* Ti6Nb17MoO36 [P1, No. 1]: DFT-r2SCAN density 5.39 g/cm³, energy above competing phases 7 meV/atom, cohesive energy 6.85 eV/atom
* BiMoO4 [Cmcm], (111) surface: DFT-r2SCAN surface energy 0.82 J/m²
* Ba2SmInSe5 [Cmc21, No. 36]: r²SCAN+rVV10 density 5.73 g/cm³, energy above competing phases -11 meV/atom
* Sr4Al6O12Te [I-43m]: an estimate of Ce³⁺'s light (PBEsol ΔSCF and a learned potential's force constants, scaled to measurement) estimated energy of Ce³⁺'s 5d-4f emission 3.71 eV
* ScPd2Sn2 [Pmmn, No. 59]: RPBE (remark: +1.38 eV and +1.69 eV on other faces) adsorption energy of H less that of S by RPBE 1.73 eV
* o-MoRuP, (210)-oriented surface: DFT-r2SCAN surface energy 2.10 J/m²
* α-CdSO4 [Pmn21]: DFT-r2SCAN magnetic moment 0.00 μB per atom
* V6GeSi [Pm-3, No. 200], (210)-oriented surface: DFT-PBEsol work function 4.29 eV
* CsLaZnTe3 [Cmcm], (010) surface: r²SCAN+rVV10 ionization energy 3.36 eV
* TiGeTe6 [C2/m, No. 12], Ga interstitial: the study of a defect (r²SCAN+rVV10, against HSE06's band edges) defect's formation energy in mid-gap, under the growth that favours it 1.66 eV, interstitial's formation energy in mid-gap, from its element 0.74 eV
* ZnAs2 [P43212]: DFT-HSE06 volume 23.7 Å³ per atom; vs lab value: ZnAs2 (P21/c): volume = 23.29 Å³/atom (diffraction)
* La3AlGe3 [Imm2]: r²SCAN+rVV10 (remark: the magnetic order is undecided) magnetic moment 0.14 μB per atom